compound  symmetry  case  measured  functional  remark  highest optical phonon frequency at Γ [cm-1]
orthorhombic SnMoGe2  Pmc21  using the SnPbGe2 cell parameters  -  PBEsol  without LO-TO splitting  266
CaMg2Sb2  P-3m1  +0.5% uniaxial strain along [11-20]  -  r2SCAN  without LO-TO splitting  252
CsGaPH  P3m1  -  -  PBEsol  without LO-TO splitting  1634
trigonal MgBe5S2Te4  P3m1  -1.5% uniaxial strain parallel to [0001]  -  HSE06  without LO-TO splitting  632
tetragonal RhZn2Ga  P4/mmm  -  -  PBEsol  without LO-TO splitting  220
cubic Lu6Al2O  Fm-3m  -  -  r2SCAN  without LO-TO splitting  360
tetragonal CsCaP  P4/nmm  under an applied pressure of 8 GPa  -  LDA  without LO-TO splitting  322
trigonal GeBi4STe6  P-3m1  -  -  r2SCAN+rVV10  without LO-TO splitting  214
rhombohedral Li8SF6  R-3  -  -  r2SCAN  without LO-TO splitting  589
tetragonal Au2ZnSiO4  I-4  -  -  PBEsol  without LO-TO splitting  850
monoclinic BiSeBr  P21/m  -  BiSeBr (Pnma): highest zone-centre phonon 180 cm⁻¹ (film, Raman)  rVV10  without LO-TO splitting  169
hexagonal V4GaSnC2  P-6m2  -  -  HSE06  without LO-TO splitting  684
orthorhombic Ga5AlP4Sb2  Pmm2  under biaxial strain of +0.75% in the (001) plane  -  HSE06  without LO-TO splitting  412
Heusler TiRu2Ga  Fm-3m  -  -  SevenNet-l3i5 (machine-learned potential)  without LO-TO splitting  221
trigonal RaMgPH  P3m1  under biaxial strain of -0.5% in the (0001) plane  -  r2SCAN  without LO-TO splitting  1043
tetragonal Pb3Sn2SeTe4  I4mm  -  -  r2SCAN  without LO-TO splitting  135
hexagonal LaScO3  P-6m2  using the LaYO3 cell parameters  -  r2SCAN  without LO-TO splitting  568
rhombohedral In2Ga2Al3N7  R3m  -  -  PBEsol  without LO-TO splitting  818
trigonal ordered In0.25Al0.75Sb0.5P0.5  P3m1  -  -  r2SCAN  without LO-TO splitting  437
La2PTe  R-3m  -  -  PBEsol  without LO-TO splitting  252
tetragonal TiZn2Si  P4/mmm  under biaxial strain of +2% in the (001) plane  -  HSEsol  without LO-TO splitting  316
tetragonal SrAcAlO4  I4mm  -  -  SevenNet-0+D3(BJ) (machine-learned potential)  without LO-TO splitting  631
cubic SrCl2  -  -0.8% uniaxial strain parallel to [110]  -  rev-vdW-DF2  without LO-TO splitting  187
tetragonal ordered In0.5Al0.5Sb  P-4m2  under biaxial strain of -1.6% in the (001) plane  -  PET-MAD-S 1.6+D3(BJ) (machine-learned potential)  without LO-TO splitting  331
orthorhombic Ag3Sn  -  under biaxial strain of -2% in the (001) plane  -  PBEsol  without LO-TO splitting  174
trigonal TiSeTe  P3m1  -  -  rVV10  without LO-TO splitting  287
tetragonal ordered Si0.1Ge0.9  I-4m2  +0.8% uniaxial strain parallel to [110]  -  HSE06  without LO-TO splitting  402
tetragonal ordered PdIn0.5Al0.5  P4/mmm  -  -  HSE06  without LO-TO splitting  279
α-cristobalite GeO2  P41212  +2.25% uniaxial strain parallel to [100]  unstrained GeO2 (rutile, P42/mnm): highest zone-centre phonon 870 cm⁻¹ (B2g Raman)  PBEsol  without LO-TO splitting  915
trigonal HfSn4S6Se4  P3m1  -  -  r2SCAN+D3(BJ)  without LO-TO splitting  352
monoclinic PdCu2  C2/m  uniaxial strain ∥ [100]: +2.4%, transverse dimensions constant  -  MACE-MPA-0 (machine-learned potential)  without LO-TO splitting  210
monoclinic ordered In0.75Al0.25Sb0.5As0.5  C2  under an applied pressure of 0.5 GPa  -  r2SCAN  without LO-TO splitting  336